Computed values

Calculations on indium carbide (InC) [Fm-3m, no. 225] with GGA-PBEsol (remark: without LO-TO splitting) yield a top zone-centre optical mode of 350 1/cm. As measured, unstrained CoPd3 (alloy, Fm-3m) has a saturation moment per atom of 0.85 μB (magnetic induction). With GGA-PBEsol, we obtain for L12 CoPd$_3$ (at the lattice parameters of Pd$_3$Ir) a net magnetic moment μ of 0.8 μB per atom. With GGA-PBE, we obtain for zirconium nitride (ZrN) [P6$_3$/mmc, no. 194] (biaxially strained by +0.75% in the (10-10) plane) (remark: doubtful) a Fermi-surface average of v$_F$ of 4.530 10⁵ m/s. Calculations on PtNi6 [R-3m] (no spin) with GGA-PBE yield a calculated band gap E$_g$ of 0.0 eV. With GGA-PBE, we obtain for sodium gallium oxide (Na$_3$GaO$_3$) [C2/m, no. 12] (remark: doubtful: it includes the strain energy of another functional's geometry) an enthalpy of formation of -1.6 eV per atom. Calculations on Hg$_2$Cd$_4$Se$_5$Te [P3m1, no. 156] with SevenNet-l3i5 (machine-learned potential) yield a bulk modulus B$_0$ of 41 GPa. With SCAN, we obtain for LaScBr$_4$Cl$_2$ [Pm, no. 6] ([001] axis strained uniaxially by -0.75%) (remark: doubtful: the cell may not be fully relaxed) a conduction-band effective mass of 2.18 m_e. Calculations on Ta$_2$PSbS$_2$ [Cm, no. 8] (shear strain of +1.5% between the [010] and [100] directions) with PW91 yield a density of electronic states g(E) within roughly 0.2 eV on either side of the Fermi level of 0.333 states/eV per atom. Calculations on cesium thallium iron fluoride (Cs$_2$TlFeF$_6$) [Fm-3m, no. 225] with r²SCAN yield a highest spin magnetic moment among all atomic sites of 4.254 Bohr magnetons. With PBE+D3(BJ), we obtain for ordered BiSbSe$_{1.5}$Te$_{1.5}$ [Pm, no. 6] an atomic volume of 30 Å3/atom. Calculations on ordered Ge$_{0.5}$Si$_{0.5}$N [R3m, no. 160] (biaxially strained by -2% in the (0001) plane) with DFT-LDA yield an atomic volume of 12 Å3/atom. Calculations on NbNi intermetallic [R-3m, no. 166] with PET-OMat-S (machine-learned potential) yield an atomic volume of 15 Å3/atom. With r²SCAN, we obtain for IrPt intermetallic [R-3m, no. 166] (+3% biaxial (10-10) strain at constant perpendicular cell length) a calculated band gap E$_g$ of 0.0 eV. Calculations on GeSi$_6$C$_7$ [R3m, no. 160] (at 1.5 GPa) with vdW-DF-cx yield a density of electronic states g(E) within roughly 0.4 eV on either side of the Fermi level of 0.203 states/eV per atom. With PET-MAD-S 1.6 (machine-learned potential), we obtain for ordered Hf$_{0.5}$Zr$_{0.5}$N [P-6m2, no. 187] ([0001] axis strained uniaxially by -3%) an energy relative to the unstrained structure of 15.75 meV atom⁻¹ and a uniaxial stress σ (positive in tension) of -14.40 GPa. In the lab, CuGaSSe (I-42d) shows an optical gap of 1.92 eV (temperature not clearly stated, probably 77 K, absorption). Calculations on CuGaSSe [P3m1, no. 156] with HSE yield a calculated band gap E$_g$ of 0.0 eV.